How well do first-principles methods describe KAu(SO4)2 (C2/c)?

### Volume
| source | value | notes |
|---|---|---|
| r²SCAN | 14.06 Å³/atom | calculated |
| r²SCAN+rVV10 | 13.41 Å³/atom | calculated |
| expt. | 13.87 Å³/atom | diffraction |